First-principles data

According to MACE-MPA-0 (machine-learned potential), CoNiPd in Imm2 has a mean atomic volume of 12.6 A^3/atom.
According to HSEsol, BaPd₂Ga in R3̄m has a mean atomic volume of 22.9 A^3/atom.
According to r²SCAN, RhPdAg₄ in Pmmm has a mean atomic volume of 16.2 A^3/atom.
At the LDA level, BaAu in P63/mmc shows a mean atomic volume of 32.2 A^3/atom. When BaAu (Pnma) is measured, the volume is 32.83 Å³/atom (diffraction).
According to HSEsol, CaFe2Si2 in Fmmm (remark: doubtful) has a mean atomic volume of 15.9 A^3/atom.
According to r²SCAN, ZnGa₂Te₄ in P4̄2m has a mean atomic volume of 30.6 A^3/atom.
At the LDA level, Al₅NP₃As in R3m shows a mean atomic volume of 18.3 A^3/atom.
At the r2SCAN+D3(BJ)-ATM level, Mg2Cd2Sn2Se5S in Cm shows a mean atomic volume of 22.9 A^3/atom.